Computed values

Ga8NiSc2 [P4/mmm, tetragonal] / DFT-r2SCAN / cell volume per atom: 16.3 Å3/atom
HfSnGeO6 [P312] / DFT-HSE06 / calculated band gap: 5.41 eV
NiAs-type MgTe / r2SCAN+rVV10 / cell volume per atom: 26.0 Å3/atom [measured: MgTe (P63mc): volume 32.42 Å³/atom (diffraction)]
KBrCl2 [Pnma, orthorhombic] / r2SCAN+rVV10 / self-trapping energy for holes: 0.47 eV / ε_STH − ε_VBM: 1.40 eV / hole hopping activation energy Ea: 0.04 eV
Cu3TlS2 [P-3m1, trigonal] / r2SCAN+rVV10 / total magnetic moment per atom: 0.00 μB/atom
BaBr2O3 [R3m, rhombohedral] / DFT-r2SCAN / cell volume per atom: 22.8 Å3/atom
sulvanite NbCu3Te4 [P-43m, cubic] / r2SCAN+D4 / total magnetic moment per atom: 0.00 μB/atom
Al2USi2 [Cmmm, orthorhombic] / DFT-r2SCAN / maximum magnetic moment on an individual atom: 1.72 μB / saturation magnetization: 0.00 T / unsigned degree of spin polarisation at EF: 0.0 % / energy by which FM order is favored over the best competing order: -75 meV per magnetic atom
GaTl3S3 [Cmc21, orthorhombic] / optB86b-vdW / cell volume per atom: 27.3 Å3/atom
RhTeCl [C2/m, monoclinic] / r2SCAN+rVV10 / cell volume per atom: 23.3 Å3/atom
CuYBaTe3 [Cmcm, orthorhombic] / r2SCAN+rVV10 / decomposition energy (negative if stable): -34 meV atom⁻¹
positive charge carrier (hole) in MgO subjected to +0.6% and 0% strains / PBEsol+U / energy lowering from the delocalized to the self-trapped state: 0.301 eV / activation barrier for site-to-site hopping: 0.392 eV